Relaxed structures from a DFT study of interstitial Mg in Si3N4 (P31c)

They can include metastable forms and reference structures, such as a clean host or a free molecule. Learned potentials proposed many of the starting structures, and made any amorphous part.

A periodic cell (MgN48Si36), relaxed in r2SCAN with forces of up to 0.29 eV/Å left:
85
Lattice="3.8763 -6.7139 5.6197 -7.7525 0 5.6197 -3.8763 -6.7139 -5.6197" pbc="T T T"
N -3.927 -6.722 -3.984
N -2.708 -8.838 -2.613
N -6.37 -6.709 -2.619
N -2.679 -4.602 -2.612
N -1.714 -11.108 -1.316
N -5.08 -9.311 -1.281
N -8.843 -6.381 -1.303
N -1.04 -6.369 -1.321
N -5.646 -4.371 -1.292
N -1.168 -2.662 -1.297
Si -3.606 -8.397 -1.186
N -3.929 -6.701 -1.181
Si -5.578 -6.143 -1.162
Si -2.599 -5.593 -1.187
Si -0.227 -7.246 -0.054
Si -5.228 -3.179 -0.067
Si -1.377 -9.982 -0.047
Si -6.223 -9.583 0.004
Si -7.986 -7.257 -0.02
Si -2.326 -2.894 -0.021
Mg -7.588 -4.465 0.092
N -2.633 -8.81 0.167
N -6.533 -6.458 0.175
N -2.708 -4.569 0.188
N -1.188 -10.811 1.484
N -8.829 -7.017 1.507
N -1.01 -6.996 1.475
N -5.061 -4.047 1.479
N -1.725 -2.308 1.505
Si 0.256 -11.748 1.635
N -5.663 -9.091 1.559
Si -10.357 -7.827 1.625
Si -2.516 -7.819 1.59
N -3.84 -6.715 1.612
Si -3.608 -5.019 1.609
Si -1.676 -0.578 1.618
Si -5.166 -7.621 2.325
N -7.791 -4.458 2.322
N -3.89 -11.218 2.445
N -0.04 -4.453 2.478
Si -4.136 -12.907 2.765
Si -2.323 -10.515 2.759
Si -5.274 -10.251 2.798
Si -7.974 -6.179 2.756
Si -0.25 -6.143 2.775
Si -6.194 -3.787 2.767
Si 1.534 -3.808 2.779
Si -9.166 -3.441 2.794
Si -1.397 -3.423 2.798
N -6.579 -11.357 3
N -2.559 -8.837 2.975
N 1.382 -6.686 3.011
N -2.679 -4.572 3.003
N -6.593 -2.118 2.98
N -6.352 -6.616 3.073
Si -3.829 -8.337 4.109
N -1.057 -6.377 4.306
N -5.651 -4.332 4.326
Si -6.518 -12.335 4.416
Si 2.196 -6.127 4.43
Si -2.584 -5.557 4.438
Si -7.472 -1.706 4.418
N -4.944 -9.725 4.493
N -3.908 -6.617 4.534
Si -5.539 -6.045 4.496
N -7.765 -8.948 5.244
N 0.006 -8.911 5.24
N -3.906 -2.216 5.274
Si -6.246 -9.653 5.63
Si -0.253 -7.232 5.578
Si -5.264 -3.229 5.603
N -6.59 -11.341 5.839
N -2.736 -8.877 5.761
N -6.354 -6.722 5.834
N 1.382 -6.708 5.821
N -2.69 -4.554 5.825
N -6.546 -2.088 5.813
N -5.644 -9.034 7.149
N -1.083 -7.033 7.102
N -5.078 -4.082 7.115
Si -2.629 -7.861 7.165
N -3.929 -6.722 7.25
Si -3.613 -5.023 7.217
Si -5.549 -7.295 7.252
N -3.944 -6.733 10.061

A periodic cell (MgN48Si36, charge -1, net moment 1 μB), relaxed in HSE06 with forces of up to 0.17 eV/Å left:
85
Lattice="3.8763 -6.7139 5.6197 -7.7525 0 5.6197 -3.8763 -6.7139 -5.6197" pbc="T T T"
N -3.843 -6.727 -3.95
N -2.593 -8.866 -2.597
N -6.363 -6.884 -2.604
N -2.553 -4.639 -2.62
N -5.412 -4.608 -1.537
N -1.611 -11.109 -1.301
N -4.963 -9.372 -1.287
N -8.767 -6.47 -1.308
N -0.954 -6.372 -1.279
Si -5.458 -6.236 -1.26
Si -3.487 -8.458 -1.165
N -3.808 -6.782 -1.173
Si -2.538 -5.608 -1.169
N -1.039 -2.696 -1.248
Mg -5.032 -3.386 -0.098
Si -1.242 -9.99 -0.033
Si -6.124 -9.61 -0.017
Si -7.919 -7.282 -0.024
Si -0.155 -7.283 -0.006
Si -2.258 -2.889 -0.012
N -2.534 -8.847 0.203
N -6.253 -6.818 0.177
N -2.667 -4.583 0.206
Si -7.604 -4.077 0.466
N -1.12 -10.797 1.482
N -5.509 -9.049 1.511
N -8.722 -6.995 1.52
N -0.961 -7.039 1.529
N -1.589 -2.346 1.504
Si 0.313 -11.735 1.646
Si -2.484 -7.879 1.642
Si -5.435 -7.309 1.626
N -3.796 -6.762 1.644
Si -1.595 -0.615 1.63
Si -10.263 -7.825 1.657
Si -3.519 -5.043 1.669
N -4.957 -4.199 1.715
N -7.671 -4.41 2.418
N -3.851 -11.246 2.472
N 0.075 -4.488 2.478
Si -4.076 -12.948 2.775
Si -2.26 -10.608 2.769
Si -5.176 -10.182 2.778
Si -7.915 -6.163 2.807
Si -0.175 -6.166 2.812
Si 1.637 -3.84 2.805
Si -1.274 -3.459 2.789
Si -9.101 -3.418 2.85
Si -6.03 -3.811 2.899
N -6.451 -11.343 3.016
N -2.615 -8.896 3.03
N -6.279 -6.684 3.014
N 1.474 -6.663 3.045
N -2.522 -4.634 3.018
N -6.462 -2.137 3.055
N -5.053 -9.259 4.248
N -0.967 -6.401 4.344
Si -6.408 -12.34 4.436
Si -3.544 -8.423 4.42
N -3.809 -6.711 4.446
N -5.572 -4.42 4.442
Si -5.45 -6.151 4.458
Si 2.301 -6.12 4.47
Si -2.486 -5.594 4.452
Si -7.368 -1.722 4.468
N 0.222 -8.817 5.162
N -7.653 -8.955 5.294
N -3.83 -2.26 5.313
Si -6.071 -9.665 5.632
Si -0.112 -7.258 5.595
Si -5.175 -3.278 5.664
N -6.616 -11.324 5.797
N -6.271 -6.745 5.841
N -2.624 -4.583 5.833
N -2.878 -8.982 5.928
N 1.491 -6.623 5.887
N -6.434 -2.1 5.861
N -1.023 -7.07 7.093
N -5.607 -9.004 7.218
Si -2.55 -7.889 7.242
N -4.964 -4.102 7.17
Si -5.476 -7.278 7.283
N -3.841 -6.725 7.282
Si -3.505 -5.035 7.258
N -3.84 -6.748 10.075

A periodic cell (MgN48Si36, charge -2), relaxed in HSE06:
85
Lattice="3.8763 -6.7139 5.6197 -7.7525 0 5.6197 -3.8763 -6.7139 -5.6197" pbc="T T T"
N -3.857 -6.746 -3.939
N -2.584 -8.869 -2.604
N -6.375 -6.887 -2.603
N -2.536 -4.66 -2.63
N -5.324 -4.63 -1.588
N -1.603 -11.099 -1.3
N -4.952 -9.372 -1.286
N -8.785 -6.475 -1.31
N -0.942 -6.394 -1.278
Si -5.439 -6.243 -1.27
Si -3.463 -8.469 -1.162
N -3.791 -6.798 -1.171
Si -2.524 -5.62 -1.172
N -1.052 -2.711 -1.224
Mg -5.127 -3.415 -0.094
Si -1.169 -9.988 -0.038
Si -6.126 -9.594 -0.022
Si -7.909 -7.262 -0.028
Si -0.121 -7.314 -0.006
Si -2.283 -2.903 -0.006
N -2.489 -8.847 0.191
N -6.226 -6.85 0.158
N -2.652 -4.602 0.208
N -1.128 -10.804 1.476
N -5.503 -9.054 1.503
N -8.722 -6.993 1.515
N -0.947 -7.035 1.527
N -1.609 -2.35 1.509
Si -2.461 -7.885 1.636
Si -5.425 -7.315 1.622
N -3.784 -6.774 1.643
Si -1.609 -0.622 1.632
Si 0.294 -11.749 1.655
Si -10.263 -7.826 1.652
Si -3.511 -5.05 1.665
N -4.936 -4.199 1.723
N -7.685 -4.409 2.429
N -3.844 -11.244 2.486
N 0.074 -4.475 2.474
Si -4.088 -12.943 2.779
Si -2.245 -10.611 2.77
Si -5.175 -10.174 2.785
Si -7.915 -6.157 2.805
Si -0.18 -6.151 2.811
Si 1.643 -3.843 2.806
Si -1.273 -3.453 2.79
Si -9.105 -3.404 2.85
Si -6.043 -3.81 2.874
N -6.447 -11.345 3.013
N -2.59 -8.896 3.029
N -6.272 -6.67 3.002
N -2.511 -4.636 3.014
N 1.466 -6.617 3.056
N -6.478 -2.135 3.053
N -5.046 -9.22 4.21
N -0.97 -6.399 4.345
Si -6.435 -12.349 4.433
Si -3.545 -8.408 4.403
N -3.81 -6.691 4.434
N -5.579 -4.406 4.428
Si -5.452 -6.139 4.455
Si 2.292 -6.107 4.48
Si -2.486 -5.587 4.45
Si -7.388 -1.731 4.467
N 0.179 -8.848 5.194
N -7.573 -8.974 5.321
N -3.834 -2.249 5.305
Si -0.13 -7.276 5.596
Si -5.911 -9.748 5.717
Si -5.177 -3.27 5.653
N -6.703 -11.358 5.782
N -6.264 -6.709 5.849
N -2.626 -4.57 5.825
N -2.902 -8.934 5.919
N 1.475 -6.639 5.886
N -6.441 -2.1 5.856
Si -3.83 -10.792 6.059
N -1.037 -7.058 7.094
Si -2.573 -7.877 7.243
N -4.961 -4.087 7.163
N -5.687 -8.94 7.314
Si -5.492 -7.251 7.299
N -3.85 -6.701 7.289
Si -3.503 -5.02 7.255
N -3.863 -6.763 10.066

A periodic cell (MgN48Si36, charge -3, net moment 1 μB), relaxed in HSE06:
85
Lattice="3.8763 -6.7139 5.6197 -7.7525 0 5.6197 -3.8763 -6.7139 -5.6197" pbc="T T T"
N -3.871 -6.757 -3.948
N -2.635 -8.904 -2.599
N -6.356 -6.873 -2.605
N -2.547 -4.662 -2.631
N -5.392 -4.626 -1.526
N -8.846 -6.492 -1.358
N -1.615 -11.118 -1.307
N -4.965 -9.362 -1.286
Si -5.406 -6.26 -1.269
Si -3.472 -8.481 -1.155
N -3.758 -6.799 -1.194
N -0.934 -6.417 -1.23
Si -2.503 -5.625 -1.167
N -1.061 -2.716 -1.249
Mg -5.198 -3.374 -0.06
Si -1.16 -10.014 -0.034
Si -6.171 -9.486 -0.019
Si -0.104 -7.338 0.014
Si -2.285 -2.906 -0.017
Si -7.897 -6.985 0.074
N -6.11 -6.959 0.135
N -2.478 -8.862 0.185
N -2.636 -4.606 0.206
Si -7.809 -4.553 0.516
N -1.133 -10.82 1.495
N -5.479 -9.056 1.526
N -0.932 -7.061 1.537
N -1.609 -2.352 1.499
Si 0.293 -11.769 1.648
Si -2.449 -7.898 1.63
Si -5.385 -7.328 1.64
N -8.756 -7.106 1.637
N -3.75 -6.773 1.641
Si -1.623 -0.624 1.618
Si -10.296 -7.867 1.66
Si -3.505 -5.049 1.659
N -4.948 -4.229 1.714
N -3.845 -11.237 2.516
N -7.697 -4.488 2.471
N 0.066 -4.492 2.468
Si -4.074 -12.936 2.798
Si -2.253 -10.607 2.791
Si -5.168 -10.163 2.804
Si -0.184 -6.164 2.814
Si 1.631 -3.854 2.797
Si -9.084 -3.434 2.835
Si -1.268 -3.447 2.792
Si -7.922 -6.225 2.853
Si -6.063 -3.812 2.851
N -6.472 -11.302 3.007
N -2.599 -8.897 3.012
N -6.262 -6.683 3.007
N 1.46 -6.659 3.037
N -2.513 -4.616 3.004
N -6.512 -2.139 3.004
N -5.017 -9.211 4.235
N -0.976 -6.374 4.347
Si -6.468 -12.354 4.39
Si -3.512 -8.362 4.413
N -3.828 -6.64 4.396
N -5.584 -4.366 4.422
Si -7.392 -1.735 4.441
Si -5.453 -6.102 4.451
Si 2.272 -6.129 4.466
Si -2.497 -5.549 4.452
N 0.175 -8.861 5.195
N -7.558 -8.997 5.337
N -3.863 -2.119 5.348
Si -0.167 -7.289 5.598
Si -5.16 -3.199 5.638
Si -5.868 -9.79 5.684
N -6.738 -11.369 5.758
N -2.691 -8.669 5.815
N -6.253 -6.712 5.845
N -2.659 -4.501 5.803
N -6.489 -2.107 5.848
N 1.458 -6.654 5.87
N -1.001 -7.012 7.117
N -4.981 -4.057 7.148
N -5.562 -8.98 7.248
Si -2.541 -7.812 7.22
Si -3.516 -4.969 7.235
Si -5.459 -7.261 7.278
N -3.845 -6.654 7.294
N -3.886 -6.771 10.047

A periodic cell (MgN48Si36, charge -4), relaxed in HSE06 with forces of up to 0.22 eV/Å left:
85
Lattice="3.8763 -6.7139 5.6197 -7.7525 0 5.6197 -3.8763 -6.7139 -5.6197" pbc="T T T"
N -3.888 -6.768 -3.947
N -2.652 -8.919 -2.605
N -6.356 -6.874 -2.597
N -2.53 -4.682 -2.646
N -5.277 -4.64 -1.582
N -8.87 -6.489 -1.357
N -1.629 -11.131 -1.315
N -4.965 -9.366 -1.282
Si -5.384 -6.26 -1.273
N -1.083 -2.719 -1.255
Si -3.465 -8.495 -1.151
N -3.742 -6.816 -1.193
N -0.93 -6.43 -1.226
Si -2.495 -5.635 -1.171
Si -1.131 -10.034 -0.045
Si -6.18 -9.472 -0.018
Si -0.095 -7.348 0.011
Mg -5.336 -3.425 -0.035
Si -2.308 -2.923 -0.02
Si -7.915 -6.884 0.11
N -6.103 -6.944 0.134
N -2.465 -8.877 0.179
N -2.61 -4.628 0.21
Si -7.745 -4.527 0.495
N -1.145 -10.824 1.487
N -5.472 -9.052 1.529
N -0.928 -7.071 1.535
N -1.622 -2.362 1.5
Si -2.444 -7.911 1.621
Si -5.382 -7.32 1.636
N -3.742 -6.781 1.637
Si -1.64 -0.635 1.617
Si 0.275 -11.777 1.655
Si -10.309 -7.875 1.657
N -8.77 -7.137 1.664
Si -3.485 -5.055 1.661
N -4.898 -4.21 1.749
N -7.685 -4.501 2.499
N 0.066 -4.5 2.457
N -3.831 -11.232 2.552
Si -4.071 -12.93 2.823
Si -2.232 -10.605 2.803
Si -5.159 -10.154 2.817
Si -7.932 -6.225 2.85
Si -0.191 -6.169 2.812
Si 1.626 -3.863 2.791
Si -6.067 -3.812 2.835
Si -9.07 -3.452 2.819
Si -1.261 -3.449 2.792
N -6.473 -11.287 3.01
N -2.597 -8.896 3.01
N -6.266 -6.682 3.004
N 1.449 -6.668 3.033
N -2.49 -4.627 3.005
N -6.531 -2.137 2.985
N -5.003 -9.207 4.249
N -0.974 -6.374 4.347
Si -6.489 -12.352 4.39
Si -3.506 -8.338 4.408
N -3.842 -6.616 4.373
Si -5.462 -6.084 4.445
N -5.589 -4.35 4.423
Si -7.41 -1.743 4.431
Si 2.253 -6.145 4.468
Si -2.496 -5.549 4.456
N 0.128 -8.911 5.225
N -7.547 -9.001 5.334
N -3.863 -2.1 5.351
Si -0.213 -7.332 5.603
Si -5.157 -3.179 5.629
N -6.817 -11.367 5.739
Si -5.826 -9.844 5.71
N -2.594 -8.501 5.766
N -6.252 -6.701 5.843
N -2.658 -4.493 5.804
N -6.503 -2.107 5.84
N 1.435 -6.691 5.86
N -0.989 -6.988 7.141
N -4.983 -4.044 7.144
Si -2.533 -7.77 7.231
Si -3.518 -4.95 7.237
N -5.545 -8.975 7.25
Si -5.46 -7.258 7.273
N -3.854 -6.629 7.306
N -3.903 -6.779 10.039

A periodic cell (MgN48Si36, charge -1, net moment 1 μB), relaxed in DD-RSH-CAM:
85
Lattice="3.8763 -6.7139 5.6197 -7.7525 0 5.6197 -3.8763 -6.7139 -5.6197" pbc="T T T"
N -3.839 -6.727 -3.957
N -2.605 -8.869 -2.605
N -6.359 -6.868 -2.617
N -2.546 -4.641 -2.626
N -5.421 -4.607 -1.536
N -1.612 -11.108 -1.298
N -4.967 -9.369 -1.283
N -8.763 -6.466 -1.301
N -0.954 -6.374 -1.279
Si -5.458 -6.234 -1.266
Si -3.489 -8.455 -1.17
N -3.808 -6.78 -1.181
Si -2.539 -5.607 -1.172
N -1.043 -2.691 -1.247
Mg -5.03 -3.393 -0.09
Si -1.246 -9.989 -0.03
Si -6.128 -9.611 -0.012
Si -7.917 -7.287 -0.021
Si -0.155 -7.282 -0.002
Si -2.257 -2.887 -0.006
N -2.53 -8.838 0.196
N -6.251 -6.827 0.167
N -2.675 -4.581 0.2
Si -7.596 -4.059 0.495
N -1.12 -10.801 1.481
N -5.509 -9.051 1.513
N -8.722 -6.997 1.521
N -0.961 -7.038 1.532
N -1.586 -2.346 1.51
Si 0.316 -11.736 1.64
Si -2.487 -7.877 1.64
Si -5.437 -7.31 1.62
N -3.8 -6.763 1.639
Si -1.591 -0.614 1.625
Si -10.262 -7.827 1.652
Si -3.516 -5.046 1.669
N -4.949 -4.203 1.724
N -7.671 -4.413 2.434
N -3.851 -11.246 2.482
N 0.074 -4.487 2.496
Si -4.079 -12.945 2.779
Si -2.26 -10.612 2.767
Si -5.178 -10.185 2.778
Si -7.913 -6.169 2.808
Si -0.173 -6.164 2.814
Si 1.636 -3.841 2.809
Si -1.273 -3.459 2.795
Si -6.028 -3.81 2.898
Si -9.098 -3.415 2.852
N -6.447 -11.351 3.011
N -2.629 -8.902 3.021
N -6.274 -6.676 3.009
N 1.478 -6.656 3.036
N -2.512 -4.644 3.013
N -6.471 -2.141 3.054
N -5.049 -9.27 4.252
N -0.966 -6.405 4.345
Si -6.407 -12.339 4.434
Si -3.547 -8.422 4.416
N -3.811 -6.711 4.44
Si -2.486 -5.597 4.448
N -5.571 -4.417 4.439
Si -5.45 -6.149 4.457
Si 2.302 -6.119 4.465
Si -7.37 -1.717 4.465
N 0.22 -8.82 5.189
N -7.659 -8.954 5.309
N -3.832 -2.263 5.326
Si -6.079 -9.658 5.632
Si -0.111 -7.259 5.598
Si -5.174 -3.28 5.667
N -6.619 -11.318 5.791
N -6.268 -6.754 5.835
N -2.635 -4.583 5.825
N -2.874 -8.972 5.922
N 1.496 -6.636 5.878
N -6.429 -2.097 5.853
N -1.022 -7.065 7.095
N -5.601 -9.005 7.216
Si -2.55 -7.888 7.245
N -4.968 -4.103 7.172
Si -5.473 -7.279 7.279
N -3.839 -6.724 7.277
Si -3.507 -5.035 7.256
N -3.84 -6.745 10.071

A periodic cell (MgN48Si36, charge -2), relaxed in DD-RSH-CAM with forces of up to 0.16 eV/Å left:
85
Lattice="3.8763 -6.7139 5.6197 -7.7525 0 5.6197 -3.8763 -6.7139 -5.6197" pbc="T T T"
N -3.854 -6.746 -3.946
N -2.596 -8.872 -2.61
N -6.369 -6.875 -2.614
N -2.533 -4.66 -2.635
N -5.334 -4.628 -1.585
N -1.602 -11.099 -1.298
N -4.955 -9.37 -1.283
N -8.78 -6.472 -1.306
N -0.942 -6.395 -1.278
Si -5.44 -6.24 -1.275
Si -3.466 -8.465 -1.166
N -3.793 -6.795 -1.178
Si -2.526 -5.618 -1.176
N -1.056 -2.704 -1.225
Mg -5.125 -3.42 -0.086
Si -1.173 -9.988 -0.034
Si -6.128 -9.595 -0.019
Si -7.909 -7.266 -0.025
Si -0.122 -7.314 -0.003
Si -2.281 -2.902 -0.001
N -2.486 -8.839 0.184
N -6.226 -6.858 0.151
N -2.66 -4.599 0.203
N -1.127 -10.808 1.476
N -5.504 -9.055 1.506
N -8.72 -6.995 1.518
N -0.947 -7.033 1.529
N -1.606 -2.352 1.513
Si 0.297 -11.751 1.649
Si -2.463 -7.883 1.632
Si -10.263 -7.828 1.648
Si -5.426 -7.315 1.618
N -3.786 -6.773 1.638
Si -1.605 -0.624 1.628
Si -3.511 -5.051 1.666
N -4.932 -4.2 1.734
N -7.684 -4.409 2.44
N -3.844 -11.243 2.494
N 0.073 -4.476 2.492
Si -4.086 -12.94 2.782
Si -2.246 -10.614 2.769
Si -5.174 -10.176 2.786
Si -7.915 -6.156 2.806
Si -0.18 -6.152 2.815
Si 1.641 -3.843 2.81
Si -1.272 -3.455 2.795
Si -6.044 -3.812 2.878
Si -9.103 -3.404 2.852
N -6.441 -11.351 3.006
N -2.602 -8.899 3.019
N -6.271 -6.664 2.997
N 1.469 -6.609 3.048
N -2.503 -4.645 3.01
N -6.488 -2.139 3.047
N -5.042 -9.23 4.215
N -0.969 -6.403 4.347
Si -6.432 -12.348 4.43
Si -3.546 -8.409 4.4
N -3.811 -6.692 4.427
Si -2.486 -5.59 4.448
N -5.576 -4.405 4.43
Si -5.451 -6.139 4.453
Si 2.295 -6.108 4.474
Si -7.389 -1.729 4.463
N 0.178 -8.85 5.218
N -7.579 -8.975 5.336
N -3.834 -2.25 5.319
Si -0.128 -7.276 5.602
Si -5.918 -9.744 5.719
Si -5.177 -3.271 5.656
N -6.703 -11.355 5.776
N -6.262 -6.719 5.842
N -2.636 -4.569 5.819
N -6.436 -2.096 5.848
N -2.896 -8.925 5.914
N 1.482 -6.651 5.876
Si -3.832 -10.78 6.075
N -1.035 -7.054 7.098
Si -2.573 -7.874 7.24
N -4.965 -4.088 7.165
N -5.678 -8.938 7.314
Si -5.49 -7.251 7.297
N -3.851 -6.699 7.285
Si -3.505 -5.02 7.253
N -3.859 -6.76 10.061

A periodic cell (MgN48Si36, charge -3, net moment 1 μB), relaxed in DD-RSH-CAM:
85
Lattice="3.8763 -6.7139 5.6197 -7.7525 0 5.6197 -3.8763 -6.7139 -5.6197" pbc="T T T"
N -3.869 -6.757 -3.955
N -2.645 -8.905 -2.605
N -6.35 -6.86 -2.616
N -2.545 -4.663 -2.635
N -5.404 -4.625 -1.523
N -8.838 -6.484 -1.354
N -1.614 -11.116 -1.305
N -4.967 -9.36 -1.283
Si -5.408 -6.257 -1.272
Si -3.474 -8.476 -1.159
N -3.761 -6.796 -1.2
N -0.936 -6.418 -1.231
Si -2.505 -5.624 -1.17
N -1.064 -2.71 -1.249
Mg -5.196 -3.373 -0.054
Si -1.165 -10.013 -0.03
Si -6.17 -9.492 -0.016
Si -0.106 -7.336 0.017
Si -2.283 -2.905 -0.013
Si -7.896 -6.998 0.076
N -6.112 -6.963 0.129
N -2.477 -8.853 0.18
N -2.643 -4.604 0.202
Si -7.812 -4.557 0.541
N -1.133 -10.823 1.495
N -5.483 -9.055 1.527
N -0.933 -7.058 1.539
N -1.606 -2.354 1.504
Si 0.295 -11.769 1.642
Si -2.452 -7.895 1.627
Si -5.386 -7.327 1.634
N -8.757 -7.106 1.638
N -3.753 -6.772 1.636
Si -1.619 -0.625 1.614
Si -10.296 -7.867 1.656
Si -3.505 -5.049 1.66
N -4.944 -4.229 1.723
N -3.845 -11.236 2.522
N -7.698 -4.489 2.486
N 0.067 -4.492 2.485
Si -4.073 -12.932 2.798
Si -2.254 -10.609 2.791
Si -5.167 -10.163 2.804
Si -0.183 -6.163 2.817
Si 1.629 -3.854 2.801
Si -9.083 -3.433 2.836
Si -1.266 -3.449 2.797
Si -7.923 -6.225 2.853
Si -6.063 -3.814 2.854
N -6.466 -11.309 3.001
N -2.61 -8.899 3.003
N -6.263 -6.679 3.003
N 1.463 -6.649 3.03
N -2.505 -4.625 3
N -6.519 -2.142 2.997
N -5.014 -9.223 4.24
N -0.974 -6.377 4.348
Si -6.463 -12.352 4.389
Si -3.513 -8.364 4.411
N -3.83 -6.642 4.391
Si -5.453 -6.104 4.448
Si -2.498 -5.554 4.449
N -5.582 -4.367 4.423
Si -7.392 -1.733 4.437
Si 2.277 -6.129 4.461
N 0.177 -8.86 5.218
N -7.565 -8.996 5.352
N -3.861 -2.126 5.361
Si -0.164 -7.288 5.602
Si -5.16 -3.202 5.641
Si -5.878 -9.784 5.688
N -6.739 -11.364 5.753
N -2.682 -8.656 5.805
N -6.252 -6.722 5.839
N -2.667 -4.504 5.799
N -6.481 -2.101 5.841
N 1.466 -6.664 5.86
N -0.999 -7.01 7.12
N -5.559 -8.979 7.249
Si -2.541 -7.81 7.214
Si -3.518 -4.971 7.234
N -4.983 -4.058 7.151
Si -5.458 -7.261 7.275
N -3.845 -6.654 7.289
N -3.881 -6.768 10.041

A periodic cell (MgN48Si36, charge -4), relaxed in DD-RSH-CAM:
85
Lattice="3.8763 -6.7139 5.6197 -7.7525 0 5.6197 -3.8763 -6.7139 -5.6197" pbc="T T T"
N -3.886 -6.768 -3.954
N -2.663 -8.922 -2.609
N -6.351 -6.864 -2.608
N -2.53 -4.683 -2.649
N -5.29 -4.637 -1.578
N -8.859 -6.481 -1.351
N -1.626 -11.129 -1.311
N -4.968 -9.365 -1.279
Si -5.388 -6.256 -1.277
N -1.084 -2.715 -1.259
Si -3.469 -8.491 -1.154
N -3.748 -6.814 -1.198
N -0.934 -6.431 -1.229
Si -2.5 -5.634 -1.174
Si -1.135 -10.031 -0.039
Si -6.183 -9.476 -0.014
Si -0.101 -7.346 0.013
Mg -5.328 -3.423 -0.028
Si -2.303 -2.921 -0.016
Si -7.912 -6.893 0.117
N -6.103 -6.947 0.129
N -2.464 -8.869 0.174
N -2.617 -4.624 0.205
Si -7.738 -4.513 0.518
N -1.145 -10.826 1.488
N -5.477 -9.053 1.531
N -0.929 -7.067 1.538
N -1.617 -2.364 1.503
Si 0.277 -11.778 1.649
Si -2.447 -7.907 1.617
Si -5.383 -7.32 1.631
N -3.744 -6.779 1.632
Si -1.637 -0.636 1.612
Si -10.31 -7.878 1.656
N -8.773 -7.139 1.666
Si -3.484 -5.054 1.662
N -4.895 -4.213 1.758
N -7.686 -4.501 2.515
N 0.066 -4.498 2.475
N -3.833 -11.23 2.552
Si -4.069 -12.925 2.822
Si -2.236 -10.609 2.801
Si -5.158 -10.154 2.819
Si -7.933 -6.224 2.849
Si -0.191 -6.167 2.817
Si 1.626 -3.863 2.796
Si -6.067 -3.815 2.837
Si -9.069 -3.452 2.816
Si -1.261 -3.451 2.797
N -6.467 -11.295 3.001
N -2.607 -8.899 2.999
N -6.266 -6.678 2.999
N 1.452 -6.657 3.026
N -2.482 -4.638 3.003
N -6.537 -2.14 2.979
N -5.001 -9.215 4.255
Si -6.482 -12.35 4.387
Si -3.506 -8.341 4.405
N -3.845 -6.62 4.369
N -0.972 -6.377 4.35
Si -5.462 -6.086 4.442
N -5.587 -4.352 4.424
Si -7.408 -1.741 4.428
Si 2.259 -6.144 4.462
Si -2.497 -5.556 4.454
N 0.134 -8.909 5.245
N -7.551 -8.999 5.351
N -3.864 -2.105 5.365
Si -0.209 -7.331 5.608
Si -5.158 -3.184 5.633
N -6.819 -11.366 5.734
Si -5.835 -9.843 5.712
N -2.588 -8.495 5.757
N -6.253 -6.712 5.838
N 1.443 -6.699 5.85
N -2.665 -4.496 5.799
N -6.495 -2.102 5.834
N -0.988 -6.988 7.145
N -4.986 -4.046 7.147
N -5.543 -8.973 7.247
Si -2.533 -7.772 7.223
Si -3.521 -4.954 7.234
Si -5.459 -7.257 7.271
N -3.852 -6.632 7.299
N -3.896 -6.776 10.034

A periodic cell (MgN48Si36, charge -1, atomic moments summing to 0.5 μB), relaxed in r2SCAN with forces of up to 0.16 eV/Å left:
85
Lattice="3.8763 -6.7139 5.6197 -7.7525 0 5.6197 -3.8763 -6.7139 -5.6197" pbc="T T T"
N -3.88 -6.678 -3.95
N -2.484 -8.777 -2.601
N -6.331 -6.611 -2.618
N -2.66 -4.525 -2.595
N -4.935 -9.099 -1.536
N -1.64 -11.069 -1.309
Si -3.503 -8.323 -1.258
N -1.029 -6.325 -1.289
N -5.635 -4.352 -1.277
N -1.202 -2.557 -1.301
N -3.852 -6.62 -1.172
N -8.773 -6.266 -1.247
Si -5.502 -6.107 -1.168
Si -2.56 -5.505 -1.165
Mg -6.179 -9.386 -0.096
Si -1.364 -9.927 -0.026
Si -7.994 -7.228 -0.014
Si -0.239 -7.209 -0.018
Si -5.246 -3.202 -0.007
Si -2.357 -2.798 -0.035
N -2.603 -8.722 0.179
N -6.325 -6.73 0.206
N -2.695 -4.489 0.205
Si -4.3 -11.254 0.464
N -1.207 -10.763 1.521
N -1.036 -6.96 1.509
N -8.801 -6.92 1.503
N -5.052 -4.024 1.528
N -1.721 -2.286 1.481
Si -10.298 -7.788 1.63
Si -2.581 -7.764 1.625
N -3.876 -6.621 1.644
Si -3.565 -4.926 1.641
Si -1.621 -0.576 1.645
Si 0.278 -11.689 1.658
N -5.519 -8.909 1.716
Si -5.502 -7.243 1.669
N -3.974 -11.155 2.42
N -7.78 -4.405 2.472
N 0.035 -4.425 2.468
Si -2.331 -10.481 2.808
Si -7.993 -6.09 2.786
Si -0.22 -6.108 2.776
Si -6.201 -3.778 2.81
Si 1.622 -3.764 2.775
Si -9.126 -3.378 2.805
Si -1.317 -3.367 2.769
Si -4.114 -12.893 2.852
Si -5.319 -10.033 2.901
N -2.699 -8.804 3.015
N -6.354 -6.588 3.019
N 1.421 -6.633 3.019
N -2.623 -4.527 3.031
N -6.592 -2.102 3.048
N -6.552 -11.243 3.058
N -1.088 -6.463 4.243
N -5.606 -4.351 4.344
N -5.013 -9.336 4.443
N -3.914 -6.657 4.445
Si 2.264 -6.091 4.436
Si -2.565 -5.572 4.417
Si -6.452 -12.237 4.469
Si -3.579 -8.358 4.459
Si -5.542 -6.07 4.451
Si -7.479 -1.662 4.472
N -4.101 -2.114 5.151
N -7.754 -8.899 5.308
N -0.046 -8.86 5.289
Si -0.221 -7.13 5.63
Si -5.285 -3.182 5.592
Si -6.201 -9.561 5.664
N -2.657 -8.772 5.844
N 1.489 -6.773 5.8
N -6.346 -6.69 5.835
N -6.588 -11.241 5.863
N -2.415 -4.719 5.927
N -6.639 -2.115 5.889
N -4.995 -4.06 7.095
N -5.598 -8.963 7.171
N -1.023 -7.075 7.221
Si -3.525 -4.977 7.243
Si -2.587 -7.816 7.285
Si -5.515 -7.233 7.259
N -3.884 -6.677 7.283
N -3.864 -6.667 10.075
